First-principles data

antifluorite K2PtBr6(111) surface, 6.1 Å thin film by r2SCAN+rVV10 -> E_vac − E_VBM 6.62 eV
ZrSSe (space group P3m1), atomically thin sheet, number of layers: 3 by SCAN (remark: doubtful) -> E_vac − E_VBM 6.15 eV
SnPt2Se6 (tin platinum selenide) (space group C2/m), atomically thin sheet, layer count 1 by PBE+D3(BJ) -> E_vac − E_VBM 5.41 eV
MoSeTe (space group R3m), atomically thin sheet, layer count 1 by rVV10 (remark: doubtful) -> E_vac − E_VBM 5.59 eV
PdTeSe(11-20) surface (space group P3m1), 3.9 Å thin film by r2SCAN -> E_vac − E_VBM 4.79 eV
rhombohedral GeSe (space group R3m), atomically thin sheet, layer count 1 by LDA (remark: doubtful) -> E_vac − E_VBM 6.23 eV; vs measured: GeSe (orthorhombic (GeS-type, Pnma)): ionisation energy 5.47 eV (photoemission)
In2SeS (space group Cm), atomically thin sheet, number of layers: 3 by PBE+D3(BJ) -> E_vac − E_VBM 5.58 eV
zinc-blende SiGe(110) surface, H-capped slab of thickness 9.8 Å by WC -> E_vac − E_VBM 4.41 eV
Bi2Se2Te, sheet by SCAN -> E_vac − E_VBM 6.18 eV
Cs2PtC2 (cesium platinum carbide) (space group P-3m1), (11-20) surface plane, 5.8 Å thin film by PBE -> E_vac − E_VBM 1.16 eV
HfSe2 (hafnium selenide) (space group P63/mmc), atomically thin sheet, number of layers: 4 by PBE+D3(BJ) -> E_vac − E_VBM 5.75 eV
orthorhombic GeS (space group Pnma), sheet, 4 layers by rev-vdW-DF2 -> E_vac − E_VBM 5.08 eV; vs measured: GeS (orthorhombic layered, Pnma): ionisation energy 5.74 eV (XPS)
Janus SnSSe (space group P3m1), sheet, 4 layers by PBE+D3(BJ) (remark: doubtful) -> E_vac − E_VBM 5.50 eV
tetragonal GeO2(100) surface, 20.1 Å thin film by LDA -> E_vac − E_VBM 8.47 eV
Cs2NaScF6 (cesium sodium scandium fluoride) (space group Fm-3m), (110) surface plane, 6.1 Å thin film by LDA -> E_vac − E_VBM 7.96 eV
Sb2SSeTe (space group R3m), atomically thin sheet, number of layers: 2 by PBE+D3(BJ) (remark: doubtful) -> E_vac − E_VBM 4.97 eV
Mg5ZnO6 (magnesium zinc oxide) (space group C2/m), (100) surface plane, 12.7 Å thin film by PBEsol -> E_vac − E_VBM 5.06 eV
InAlGaAs3 (indium aluminum gallium arsenide) (space group C2221), (110) surface plane, 5.5 Å thin film by PBEsol -> E_vac − E_VBM 4.23 eV
3C-SiC (space group F-43m), (110) surface, 10.8 Å film, hydrogen-capped by LDA -> E_vac − E_VBM 5.25 eV
Cu2InAlO4 (copper indium aluminum oxide) (space group P-3m1), (10-10) surface plane, 8.0 Å thin film by PBEsol -> E_vac − E_VBM 4.90 eV
GeSb2SeTe3 (space group R3m), atomically thin sheet, layer count 1 by WC (remark: doubtful) -> E_vac − E_VBM 4.64 eV
Li2ScInO4 (lithium scandium indium oxide) (space group I-4m2), (100) surface plane, 4.2 Å thin film by HSE06 -> E_vac − E_VBM 6.11 eV
Mo3WS8, sheet by PBE -> E_vac − E_VBM 5.91 eV
BiSb3S2Te4(010) surface (space group Cm), 4.2 Å thin film by PBE -> E_vac − E_VBM 5.08 eV
InS (indium sulfide) (space group P63/mmc), atomically thin sheet, layer count 1 by rev-vdW-DF2 -> E_vac − E_VBM 6.58 eV
HInO2 (space group Pmn21), (100) surface, 10.0 Å film by r2SCAN -> E_vac − E_VBM 6.70 eV
chalcopyrite CdGeAs2(110) surface (space group I-42d), 6.3 Å thin film by revTPSS -> E_vac − E_VBM 5.16 eV
Al4PAsSb2(010) surface (space group Cm), 8.3 Å thin film by LDA -> E_vac − E_VBM 5.18 eV
delafossite LaCuO2 (space group R-3m), (11-20) surface, 5.8 Å film by r2SCAN -> E_vac − E_VBM 3.34 eV
InAlAsSb(11-20) surface (space group R3m), 4.3 Å thin film by LDA -> E_vac − E_VBM 5.40 eV
PtTe2 (platinum telluride) (space group P-3m1), (10-10) surface plane, 3.5 Å thin film by AM05 -> E_vac − E_VBM 4.73 eV
SnGeN2 (space group Ima2), (010) surface, 7.8 Å film by PBE -> E_vac − E_VBM 4.63 eV